Computed values

formula & space group & case & functional & remark & average volume per atom [Å^3/atom] & measured \\
\hline
In$_2$AlP$_3$ & No. 156 & uniaxial [0001] strain of -0.8% & GFN1-xTB (tight binding) & - & 24.5 & - \\
YTaO4 & I-4m2 & +2.4% biaxial strain in the (001) plane & r2SCAN+rVV10 & - & 15.0 & unstrained YTaO4 (P2/c): volume = 12.22 Å³/atom (diffraction) \\
MgZn$_2$S$_3$ & No. 9 & - & LDA & - & 19.7 & - \\
ordered Sn$_{0.5}$Ge$_{0.25}$Si$_{0.25}$ & No. 25 & - & PBE & - & 28.8 & - \\
Er$_3$Co$_5$Ni$_6$B$_4$ & No. 191 & - & PBE & - & 11.8 & - \\
TiCrCo$_2$Sb$_2$ & No. 160 & uniaxial [11-20] strain of +1% & PBEsol & - & 16.2 & - \\
YF$_3$ & No. 225 & - & LDA & - & 10.0 & YF3 (Pnma): volume = 11.95 Å³/atom (diffraction) \\
Zr$_6$C$_5$N & No. 12 & - & r2SCAN & - & 12.9 & - \\
In4As3P & P-43m & - & PBEsol & - & 27.5 & - \\
LiScS$_2$ & No. 166 & - & r2SCAN & - & 17.9 & - \\
BaPd$_2$Bi$_2$ & No. 123 & - & PBE & - & 28.3 & - \\
ordered Hg$_{0.5}$Zn$_{0.5}$Se & No. 156 & biaxially strained by +2% in the (0001) plane & r2SCAN & - & 26.7 & - \\
Ag & No. 166 & - & PBEsol & - & 16.6 & Ag (Fm-3m): volume = 17.05 Å³/atom (293 K, diffraction) \\
Ba4BiAs & Cmcm & +0.75% biaxial strain in the (100) plane & WC & - & 39.8 & - \\
Gd$_5$In$_2$Bi$_6$ & No. 10 & - & PBE+U & - & 30.8 & - \\
Fe$_3$RhN & No. 221 & biaxially strained by -1.6% in the (111) plane & r2SCAN & doubtful & 11.4 & - \\